Simulation summary

Q: What does HSE06+D3 give for Ge2SbSe2 in R3m?
A: The volume is 25 Å³ per atom.

Q: What does r²SCAN+rVV10 give for HgSbAs in R3m?
A: The volume is 29 Å³ per atom.

Q: What does r²SCAN+U give for Sr6Ni5O15 in R-3?
A: The volume is 12 Å³ per atom.

Task: estimate the r2SCAN result for Ti2MnNi3Sb3 in Amm2.
Answer: volume 16 Å³ per atom

Task: estimate the r2SCAN result for Ba2MoO5 in P212121.
Answer: volume 15 Å³ per atom

Q: What does r2SCAN give for ZrTaPt2Zn2 in Pmmn?
A: The volume is 17 Å³ per atom.

Q: What does r2SCAN give for ThSi2-type barium digermanide?
A: The volume is 28 Å³ per atom.
Measurements on BaGe2 (I41/amd) find a volume of 27.76 Å³/atom (diffraction).

Task: estimate the r²SCAN+D4 result for gold monoselenide in C2/m.
Answer: volume 24 Å³ per atom
When it is measured, the volume is 23.02 Å³/atom (diffraction).

Q: What does r2SCAN give for Ta2W2FeB4 in C2/m?
A: The volume is 11 Å³ per atom.

Q: What does r²SCAN+rVV10 give for NaCuAl2Te4 in I-42m?
A: The volume is 30 Å³ per atom.

Task: estimate the r²SCAN+U result for Ni4Nb2O9 in P3c1.
Answer: volume 11 Å³ per atom
Measurements on Ni4Nb2O9 (Pbcn) find a volume of 10.57 Å³/atom (diffraction).

Q: What does r²SCAN+rVV10 give for BiInS2 in Pnma (spin polarization neglected)?
A: The volume is 27 Å³ per atom.

Q: What does r2SCAN give for Sc4TiGe2Nb2N10 in P-3m1?
A: The volume is 11 Å³ per atom.

Q: What does r2SCAN give for Mn3FePd6 in Cm?
A: The volume is 15 Å³ per atom.

Q: What does r2SCAN give for Hf4TiSn3O16 in Immm?
A: The volume is 12 Å³ per atom.

Q: What does r²SCAN+rVV10 give for Ga4SnGeTe2 in I-42m?
A: The volume is 28 Å³ per atom.

Task: estimate the HSE06 result for CuGaSi2P4 in I-4.
Answer: volume 18 Å³ per atom

Task: estimate the r2SCAN result for PbSc2Te3Se in R3m.
Answer: volume 31 Å³ per atom

Q: What does HSE06 give for Na3Li3Lu4O9 in P2/m?
A: The volume is 12 Å³ per atom.

Task: estimate the r²SCAN+rVV10 result for Li2HgSiSe4 in I-42m.
Answer: volume 24 Å³ per atom

Q: What does r2SCAN give for Mg4B7F in P-3m1?
A: The volume is 10 Å³ per atom.

Q: What does r2SCAN give for OsIr3Al4 in R-3m?
A: The volume is 13 Å³ per atom.

Q: What does HSE06 give for MgSi10C10 in P3m1?
A: The volume is 11 Å³ per atom.

Task: estimate the r²SCAN+rVV10 result for NaSrHgBi in Amm2.
Answer: volume 33 Å³ per atom

Q: What does r²SCAN+rVV10 give for Bi2O3 in Pnma?
A: The volume is 17 Å³ per atom.
Experimentally, Bi2O3 (P-421c) has a volume of 16.91 Å³/atom (diffraction).

Q: What does r²SCAN+U give for NiO2 in Pnma?
A: The volume is 9 Å³ per atom.

Task: estimate the r²SCANh result for Ti10SiO22 in C2.
Answer: volume 11 Å³ per atom

Q: What does r²SCANh give for Na5Mn2AlF12 in P-1?
A: The volume is 12 Å³ per atom.

Task: estimate the r2SCAN result for Rb2GaTi(AsO4)3 in Cc (spin polarization neglected).
Answer: volume 15 Å³ per atom

Q: What does r2SCAN give for Hf3ZrO8 in I-42m?
A: The volume is 11 Å³ per atom.

Q: What does r²SCAN+U give for magnesium molybdate in Pna21?
A: The volume is 16 Å³ per atom.
As measured, MgMoO4 (C2/m) has a volume of 13.23 Å³/atom (293 K, diffraction).

Q: What does r2SCAN give for BeGe2Si3As2 in P-4m2?
A: The volume is 20 Å³ per atom.